Calculated properties

Task: estimate the PBEsol result for orthorhombic ordered AlP0.6As0.4 (Imm2, #44) (remark: doubtful).
Answer: static εr 11

Task: estimate the PBEsol result for rhombohedral BeMg4S3Te2 (R3m, #160).
Answer: atomic volume 25 Å³ per atom

Q: What does r²SCAN give for cubic MgScAgNi (F-43m, #216) (with the lattice vectors of MgScPdNi) (remark: without LO-TO splitting)?
A: The highest phonon wavenumber at q = 0 (without LO–TO splitting) is 295 cm^-1.

Task: estimate the PET-OMAD-S (machine-learned potential) result for rhombohedral ordered Sc0.5In0.5N (R-3m, #166).
Answer: elastic constant C44 97.46 GPa, Poisson's ratio (Hill) 0.245, polycrystalline longitudinal sound velocity 7.131 km s⁻¹, polycrystalline transverse sound velocity 4.143 km s⁻¹ and Debye temperature from elastic constants 600.3 K

Q: What does r²SCAN give for tetragonal Cd4Zn2Al (I4/mmm, #139)?
A: The density of electronic states g(E) within roughly 0.2 eV on either side of the Fermi level is 0.341 states/eV per atom.

Task: estimate the HSE06 result for tetragonal CaPd2P4 (I4/mmm, #139) (with the lattice vectors of BaPd2P4) (remark: without LO-TO splitting).
Answer: highest phonon wavenumber at q = 0 (without LO–TO splitting) 511 cm^-1

Task: estimate the revPBE0 result for RbScMnCl6 (P312).
Answer: maximum local spin moment 4.658 μ_B

Task: estimate the r²SCAN result for monoclinic Be2Cd2Se3S (Cm, #8) (with the lattice vectors of Be2Zn2Se3S).
Answer: lowest zone-center optical phonon frequency (negative if imaginary) 26.53 cm^-1, one-third of the trace of the high-frequency dielectric tensor 6.101 and isotropically averaged refractive index n(λ → ∞) 2.470

Q: What does HSE06 give for orthorhombic Y2IrSi (Amm2, #38)?
A: The bulk modulus is 98 GPa.

Q: What does LDA give for cubic TiAuIn (F-43m, #216)?
A: The lowest zone-center optical phonon frequency (negative if imaginary) is 174.1 cm^-1.

Task: estimate the r2SCANh result for rhombohedral Sb2Se2Te (R-3m, #166).
Answer: calculated bandgap energy 0.7 eV

Q: What does r²SCAN give for rhombohedral LuSc2AlN4 (R3m, #160)?
A: The atomic volume is 11 Å³ per atom.

Q: What does r²SCAN give for monoclinic aluminum niobate (C2/m, #12) (remark: without LO-TO splitting)?
A: The highest phonon wavenumber at q = 0 (without LO–TO splitting) is 935 cm^-1.

Task: estimate the PBEsol result for rhombohedral ordered Mg0.5Cd0.5Te (R3m, #160).
Answer: atomic volume 34 Å³ per atom

Q: What does HSEsol give for tetragonal Ta3W2Ru (P4/mmm, #123)?
A: The calculated bandgap energy is 0.0 eV.

Q: What does PET-OMAD-S (machine-learned potential) give for orthorhombic Sn (tin) (Cmcm, #63) (remark: without LO-TO splitting)?
A: The highest phonon wavenumber at q = 0 (without LO–TO splitting) is 193 cm^-1.
Experiment gives Sn (beta-Sn, body-centred tetragonal, I41/amd) a highest zone-centre phonon of 125.1 cm⁻¹ (300 K, Raman scattering).